Computed values

formula & symmetry & case & method & remark & result & measured \\
\hline
Co$_{2}$Si (dicobalt silicide) & Fm$\bar{3}$m & without spin polarization & PBE & - & E − E(FM start) 2.11 meV per Co atom & - \\
Sb$_{2}$Se$_{2}$Te & - & ultrathin sheet & PBEsol & - & calculated direct gap E$_{g}$,dir 0.959 eV & - \\
ordered Ge$_{0.75}$Si$_{0.25}$ & Cm & - & GFN1-xTB (tight binding) & - & calculated bandgap 0.16 eV & - \\
ordered PbGe$_{0.5}$Si$_{2.5}$ & Cmm2 & -0.8% uniaxial deformation along [001] & PBE & - & volume 25.3 Å³/atom & - \\
Hf3TaTi2N6 & C2/m & -1.5% biaxial strain in the (001) plane & revTPSS & - & calculated bandgap 0.00 eV & - \\
ZrSiC2 & P3m1 & +2% uniaxial strain along [1-100] & HSE06@PBE & - & calculated direct gap E$_{g}$,dir 1.428 eV & - \\
ordered Cd$_{0.5}$Zn$_{0.5}$S$_{0.5}$Se$_{0.5}$ & P3m1 & - & PBEsol & - & volume 23.5 Å³/atom & - \\
TaWTi$_{2}$Si$_{4}$ & Pmm2 & - & PET-OMat-S (machine-learned potential) & without LO-TO splitting & highest phonon wavenumber at q = 0 (without LO–TO splitting) 410 cm-1 & - \\
YI$_{3}$ (yttrium triiodide) & P$\bar{3}$1m & - & PBE+D3(BJ) & - & volume 41.2 Å³/atom & YI3 (R-3): volume = 42.23 Å³/atom (293 K, diffraction) \\
CsKCrO$_{3}$ & Cmce & - & PBE+U & - & net magnetization 0.00 μ_B/atom & - \\
CdZn$_{2}$S$_{3}$ & P3m1 & - & Stillinger-Weber (force field) & - & volume 21.4 Å³/atom & - \\
AuScSbCl & R3m & at 1.5 GPa & PBE & - & calculated bandgap 0.32 eV & - \\